crystal  symmetry  system  functional  remark  result  observed
Zr6Ga2P  P-62m, No. 189  -  PBEsol  -  ρ(300 K) 69.1 μΩ cm  -
CuSiO3  Pmma, No. 51  (001) plane strained biaxially by -1%  r2SCAN+D3(BJ)  not the ground state  max. atomic spin moment m_s 0.721 μB; energy difference ΔE with respect to the unstrained lattice 1.337 meV atom⁻¹; mean in-plane normal stress in the tension-positive convention -1.916 GPa  -
Cs2CdHgSb2  P-6m2, No. 187  -  r2SCAN  -  formation enthalpy -0.51 eV/atom  -
BaAu2P4  Fddd, No. 70  (010) plane strained biaxially by +1%  HSE06  -  V/N 23.6 A^3/atom  unstrained BaAu2P4 (Fddd): volume = 22.54 Å³/atom (293 K, diffraction)
Ge5Sb3  Pm-3m, No. 221  -  LAK  -  formation enthalpy 0.39 eV/atom  -
Sr2CaIn2As4  C2/m  -  PBEsol  -  V/N 27.2 A^3/atom  -
RuCu3Ni2  P3m1, No. 156  -  PBEsol  -  incompressibility 209 GPa  -
La2CuAsS5  Ima2  on the lattice of La2CuSbS5  HISS  -  calculated energy band gap 2.94 eV  -
AlAs  -  uniaxially strained by +3% along [110]  r2SCAN  without LO-TO splitting  highest optical phonon frequency at Γ 357 1/cm  unstrained AlAs (zinc blende, F-43m): highest zone-centre phonon = 363 cm⁻¹ (Raman)
Sr2TaNbF14  Pm, No. 6  -  PBEsol  -  calculated energy band gap 4.91 eV  -
InGa3Te3Se  P3m1, No. 156  (0001) plane strained biaxially by +1.5%  PET-OMat-S+D3(BJ) (machine-learned potential)  -  energy difference ΔE with respect to the unstrained lattice 3.405 meV atom⁻¹; mean in-plane normal stress in the tension-positive convention 1.193 GPa  -
HfZr4S3Se7  P3m1, No. 156  -  r2SCAN+D3(BJ)  -  directionally averaged hole effective mass (harmonic mean) 0.300 m0  -
RhAu2Zn3  P4/mmm, No. 123  -  SOGGA  -  density of states within about 0.4 eV of the Fermi energy 0.268 states/eV per atom  -
PtNbSe4  P2/m, No. 10  at the lattice parameters of ZrNbSe4  HSE06+D3(BJ)  without LO-TO splitting  highest optical phonon frequency at Γ 272 1/cm  -
GaAl4P5  I-4, No. 82  -  PET-MAD-S 1.6 (machine-learned potential)  without LO-TO splitting  highest optical phonon frequency at Γ 434 1/cm  -
RbLiBr2  Immm, No. 71  uniaxially strained by -1.5% along [100]  DD-r2SCANH  -  calculated smallest direct gap 7.337 eV  -